Computed values

## Ta4CoPt6Ge2 (Pbam)
DFT (PBE) results
V/N: 15.9 Å^3/atom

## rock-salt NaBr (Fm-3m)
WC results
V/N: 26.4 Å^3/atom
measured: volume 26.64 Å³/atom (diffraction)

## ZrPdSe4 (P2/m)
rev-vdW-DF2 results
V/N: 22.6 Å^3/atom

## TaVH (Cm), (001) plane strained biaxially by +1%
DFT (PBEsol) results
V/N: 11.1 Å^3/atom

## antiperovskite Sc3InB, pressure: 6 GPa
DFT (PBEsol) results
V/N: 18.7 Å^3/atom
measured: Sc3InB (Pm-3m) at ambient pressure: volume 18.96 Å³/atom (diffraction)

## BiInS2Te (Imm2), pressure: 2 GPa
r²SCAN+D4 results
V/N: 28.9 Å^3/atom

## Mg2GeO4 (P-3m1)
rigid-ion Morse (force field) results
V/N: 11.4 Å^3/atom
measured: Mg2GeO4 (Fd-3m): volume 10.01 Å³/atom (diffraction)

## Hf2ZrGeO8 (P-4m2), pressure: 1.5 GPa
AM05+U results
V/N: 10.7 Å^3/atom

## AlIn3As4 (P-43m)
DFT (LDA) results
V/N: 26.1 Å^3/atom

## Li6SiWTe8 (P-42m), (001) plane strained biaxially by +0.8%
DFT (PBE) results
V/N: 37.0 Å^3/atom

## InAl5P6 (P3m1)
RPBE results
V/N: 22.2 Å^3/atom

## ε-Bi2O3 (Pccn)
DFT (r2SCAN) results
V/N: 17.9 Å^3/atom
measured: volume 17.62 Å³/atom (293 K, diffraction)

## In3Al3As2Sb4 (P3m1)
PET-MAD-S 1.6 (machine-learned potential) results
V/N: 30.0 Å^3/atom

## 8H-ZnS (P63mc)
PET-MAD-S 1.6+D3(BJ) (machine-learned potential) results
V/N: 19.3 Å^3/atom
measured: volume 19.71 Å³/atom (8-layer polytype, diffraction)

## PbSnSe2 (R-3m)
DFT (PBE) results
V/N: 28.9 Å^3/atom

## WSnSe4 (P3m1)
rVV10 results
V/N: 24.7 Å^3/atom